{"compound": "Ca2Rh", "space_group": "#225", "method": "r2SCAN", "cell length a [Å]": 6.878, "D_calc [g/cm³]": 3.736, "mean nearest-neighbour (NN) spacing [Å]": 2.978, "shortest Rh nearest-neighbor distance [Å]": 2.978}
{"compound": "Zn2CrS4", "space_group": "#42", "method": "rev-vdW-DF2", "cell length a [Å]": 7.967, "unit-cell parameter b [Å]": 7.968, "lattice parameter c [Å]": 9.592, "D_calc [g/cm³]": 3.392, "mean nearest-neighbour (NN) spacing [Å]": 2.245}
{"compound": "TlH2N", "space_group": "#11", "method": "r2SCAN+rVV10", "cell length a [Å]": 5.555, "unit-cell parameter b [Å]": 3.493, "lattice parameter c [Å]": 5.619, "D_calc [g/cm³]": 6.920, "mean nearest-neighbour (NN) spacing [Å]": 1.380, "β (conventional cell) [degrees]": 104.0}
{"compound": "TaWMoN3", "space_group": "#146", "system": "-0.75% uniaxial deformation along [0001]", "method": "r2SCAN", "cell length a [Å]": 4.980, "lattice parameter c [Å]": 17.22, "D_calc [g/cm³]": 13.55, "mean nearest-neighbour (NN) spacing [Å]": 2.183, "distance from nitrogen to the closest atom in its first coordination shell [Å]": 2.177, "maximum first-shell N–neighbour separation r_max [Å]": 2.213}
{"compound": "ordered GeS0.5Se0.5", "system": "two-dimensional structure", "method": "PBEsol", "cell length a [Å]": 3.848, "unit-cell parameter b [Å]": 4.044, "mean nearest-neighbour (NN) spacing [Å]": 2.443, "geometric thickness (center to center of the outermost atoms) [Å]": 2.492}
{"compound": "Sc5IrIn4", "space_group": "#123", "system": "(001) biaxial strain, ε = +0.5%", "method": "r2SCAN", "cell length a [Å]": 3.228, "lattice parameter c [Å]": 20.46, "D_calc [g/cm³]": 6.824, "mean nearest-neighbour (NN) spacing [Å]": 3.020, "distance from indium to the closest atom in its first coordination shell [Å]": 3.112, "maximum first-shell In–neighbour separation r_max [Å]": 3.228}
{"compound": "hexagonal LiO", "space_group": "P63/mmc", "method": "PBEsol", "cell length a [Å]": 3.124, "lattice parameter c [Å]": 7.571, "D_calc [g/cm³]": 2.382, "mean nearest-neighbour (NN) spacing [Å]": 1.787, "observed": "a = 3.164, c = 7.724 Å (diffraction), density = 2.31 g/cm³"}
{"compound": "MgPb4SSe4", "space_group": "#87", "system": "external pressure of 3 GPa", "method": "HSE06", "cell length a [Å]": 9.292, "lattice parameter c [Å]": 5.982, "D_calc [g/cm³]": 7.722, "mean nearest-neighbour (NN) spacing [Å]": 2.778, "distance from lead to the closest atom in its first coordination shell [Å]": 2.859, "maximum first-shell Pb–neighbour separation r_max [Å]": 3.159}
{"compound": "Cu3Ga3SiSe8", "space_group": "#81", "method": "HSE06", "cell length a [Å]": 5.652, "lattice parameter c [Å]": 10.67, "D_calc [g/cm³]": 5.163, "mean nearest-neighbour (NN) spacing [Å]": 2.380}
{"compound": "orthorhombic zinc silicon nitride", "method": "HSE06", "cell length a [Å]": 5.240, "unit-cell parameter b [Å]": 6.267, "lattice parameter c [Å]": 5.022, "D_calc [g/cm³]": 4.893, "mean nearest-neighbour (NN) spacing [Å]": 1.812, "distance from nitrogen to the closest atom in its first coordination shell [Å]": 1.732, "observed": "a = 5.246, b = 6.28, c = 5.022 Å (powder XRD, on the paper's own axes)"}
{"compound": "La4RhAg3", "space_group": "#25", "system": "(100) biaxial strain, ε = -0.75%", "method": "r2SCAN", "cell length a [Å]": 4.117, "unit-cell parameter b [Å]": 4.859, "lattice parameter c [Å]": 10.98, "D_calc [g/cm³]": 7.423, "mean nearest-neighbour (NN) spacing [Å]": 2.941, "distance from lanthanum to the closest atom in its first coordination shell [Å]": 2.596}
{"compound": "MgHg3Se2Te2", "space_group": "#35", "method": "r2SCAN", "cell length a [Å]": 8.974, "unit-cell parameter b [Å]": 8.982, "lattice parameter c [Å]": 6.311, "D_calc [g/cm³]": 6.785, "mean nearest-neighbour (NN) spacing [Å]": 2.685}
{"compound": "C6H8N3O5Re", "space_group": "#2", "system": "external pressure of 2 GPa", "method": "r2SCAN+D3(BJ)", "cell length a [Å]": 4.837, "unit-cell parameter b [Å]": 8.915, "lattice parameter c [Å]": 10.06, "D_calc [g/cm³]": 3.091, "mean nearest-neighbour (NN) spacing [Å]": 1.227, "distance from rhenium to the closest atom in its first coordination shell [Å]": 1.717}
{"compound": "Hg2Zn5S7", "space_group": "#119", "system": "(001) biaxial strain, ε = -3%", "method": "HSE06", "cell length a [Å]": 3.799, "lattice parameter c [Å]": 40.76, "D_calc [g/cm³]": 5.378, "mean nearest-neighbour (NN) spacing [Å]": 2.380, "distance from sulfur to the closest atom in its first coordination shell [Å]": 2.335, "maximum first-shell S–neighbour separation r_max [Å]": 2.532}
{"compound": "TaTi2O6", "space_group": "#162", "system": "P-31m ordering, 67% unlike pairs", "method": "r2SCAN", "cell length a [Å]": 4.990, "lattice parameter c [Å]": 4.462, "D_calc [g/cm³]": 6.431, "mean nearest-neighbour (NN) spacing [Å]": 1.994}
{"compound": "FeCu2Ga", "space_group": "#225", "system": "external pressure of 6 GPa", "method": "r2SCAN", "cell length a [Å]": 5.766, "D_calc [g/cm³]": 8.753, "mean nearest-neighbour (NN) spacing [Å]": 2.497, "⟨dNN⟩ (Cu site, 8-fold coordination) [Å]": 2.497}
{"compound": "Au4Ag2Cd3", "space_group": "#12", "method": "r2SCAN", "cell length a [Å]": 9.583, "unit-cell parameter b [Å]": 3.021, "lattice parameter c [Å]": 11.90, "D_calc [g/cm³]": 13.25, "mean nearest-neighbour (NN) spacing [Å]": 2.836, "β (conventional cell) [degrees]": 102.8}
{"compound": "YbFe2O4", "space_group": "C2/m", "method": "r2SCAN", "cell length a [Å]": 5.853, "unit-cell parameter b [Å]": 3.370, "lattice parameter c [Å]": 8.774, "D_calc [g/cm³]": 6.878, "mean nearest-neighbour (NN) spacing [Å]": 1.908, "β (conventional cell) [degrees]": 103.4}
{"compound": "CaRh3Ge2", "space_group": "#191", "system": "-3% uniaxial deformation along [0001]", "method": "r2SCAN", "cell length a [Å]": 5.701, "lattice parameter c [Å]": 3.605, "D_calc [g/cm³]": 8.084, "mean nearest-neighbour (NN) spacing [Å]": 2.583, "distance from calcium to the closest atom in its first coordination shell [Å]": 3.292, "maximum first-shell Ca–neighbour separation r_max [Å]": 3.605}
{"compound": "Fe4Co4PtNi", "space_group": "#38", "system": "-3% uniaxial deformation along [001]", "method": "PBEsol", "cell length a [Å]": 3.561, "unit-cell parameter b [Å]": 3.613, "lattice parameter c [Å]": 17.33, "D_calc [g/cm³]": 10.62, "mean nearest-neighbour (NN) spacing [Å]": 2.462, "distance from iron to the closest atom in its first coordination shell [Å]": 2.428}
{"compound": "C11H7AuIN", "space_group": "P-1", "system": "at 4 GPa", "method": "r2SCAN+D3(BJ)", "cell length a [Å]": 4.270, "unit-cell parameter b [Å]": 9.240, "lattice parameter c [Å]": 11.66, "D_calc [g/cm³]": 3.589, "mean nearest-neighbour (NN) spacing [Å]": 1.242, "distance from hydrogen to the closest atom in its first coordination shell [Å]": 1.076, "observed": "C11H7AuIN (P-1): a = 4.74, b = 9.804, c = 12.383 Å (single crystal, 296 K, single-crystal X-ray diffraction, on the paper's own axes)"}
{"compound": "Ge2SnSiO8", "space_group": "#44", "method": "r2SCAN", "cell length a [Å]": 6.238, "unit-cell parameter b [Å]": 6.356, "lattice parameter c [Å]": 5.835, "D_calc [g/cm³]": 6.030, "mean nearest-neighbour (NN) spacing [Å]": 1.844}
{"compound": "Tl3AsS3", "space_group": "#160", "system": "(0001) biaxial strain, ε = -0.8%", "method": "PBEsol", "cell length a [Å]": 9.371, "lattice parameter c [Å]": 7.040, "D_calc [g/cm³]": 7.297, "mean nearest-neighbour (NN) spacing [Å]": 2.580, "distance from arsenic to the closest atom in its first coordination shell [Å]": 2.270, "maximum first-shell As–neighbour separation r_max [Å]": 2.270, "observed": "unstrained Tl3AsS3 (R3m): a = 9.571, c = 6.989 Å (single crystal, single-crystal diffraction); unstrained Tl3AsS3 (ellisite, R3m): density = 7.1 g/cm³ (synthetic)"}
{"compound": "In4Sn3", "space_group": "#166", "method": "r2SCAN", "cell length a [Å]": 4.406, "lattice parameter c [Å]": 35.70, "D_calc [g/cm³]": 6.769, "mean nearest-neighbour (NN) spacing [Å]": 3.023}
{"compound": "In8AlGaAs10", "space_group": "Cm", "method": "r2SCAN", "cell length a [Å]": 7.370, "unit-cell parameter b [Å]": 21.28, "lattice parameter c [Å]": 7.371, "D_calc [g/cm³]": 5.377, "mean nearest-neighbour (NN) spacing [Å]": 2.568, "β (conventional cell) [degrees]": 109.5}
{"compound": "TiSTe", "space_group": "#156", "system": "(0001) biaxial strain, ε = +3.6%", "method": "r2SCAN+D3(BJ)", "cell length a [Å]": 3.711, "lattice parameter c [Å]": 18.50, "D_calc [g/cm³]": 4.686, "mean nearest-neighbour (NN) spacing [Å]": 2.557, "distance from tellurium to the closest atom in its first coordination shell [Å]": 2.812, "maximum first-shell Te–neighbour separation r_max [Å]": 2.813}
{"compound": "RbLiGeF6", "space_group": "P312", "method": "HSE06", "cell length a [Å]": 5.192, "lattice parameter c [Å]": 6.078, "D_calc [g/cm³]": 3.266, "mean nearest-neighbour (NN) spacing [Å]": 1.946, "distance from lithium to the closest atom in its first coordination shell [Å]": 2.054, "maximum first-shell Li–neighbour separation r_max [Å]": 2.054}
{"compound": "GaAl2C", "space_group": "#166", "method": "r2SCAN", "cell length a [Å]": 3.111, "lattice parameter c [Å]": 20.97, "D_calc [g/cm³]": 3.846, "mean nearest-neighbour (NN) spacing [Å]": 2.168}
{"compound": "Ru2PtAl3", "space_group": "Cmmm", "method": "r2SCAN", "cell length a [Å]": 4.188, "unit-cell parameter b [Å]": 12.60, "lattice parameter c [Å]": 3.064, "D_calc [g/cm³]": 9.822, "mean nearest-neighbour (NN) spacing [Å]": 2.570}
{"compound": "SiS", "space_group": "Cmc21", "system": "+2.25% uniaxial strain along [100]", "method": "rVV10", "cell length a [Å]": 3.433, "unit-cell parameter b [Å]": 13.21, "lattice parameter c [Å]": 3.973, "D_calc [g/cm³]": 2.217, "mean nearest-neighbour (NN) spacing [Å]": 2.195, "distance from sulfur to the closest atom in its first coordination shell [Å]": 2.195, "observed": "unstrained SiS (phase not stated): density = 1.85 g/cm³"}
{"compound": "carbon dioxide (CO2)", "space_group": "#136", "system": "external pressure of 1 GPa", "method": "HSE06+D3", "remark": "doubtful: two programs disagree under rVV10", "cell length a [Å]": 4.187, "dilatation ΔV/V [%]": -9.245}
{"compound": "Ta6PdPt", "space_group": "Pm-3", "system": "-0.8% uniaxial strain along [111]", "method": "r2SCAN", "cell length a [Å]": 5.165, "D_calc [g/cm³]": 16.72, "mean nearest-neighbour (NN) spacing [Å]": 2.654, "distance from platinum to the closest atom in its first coordination shell [Å]": 2.880, "maximum first-shell Pt–neighbour separation r_max [Å]": 2.893, "average lateral strain [%]": 0.279}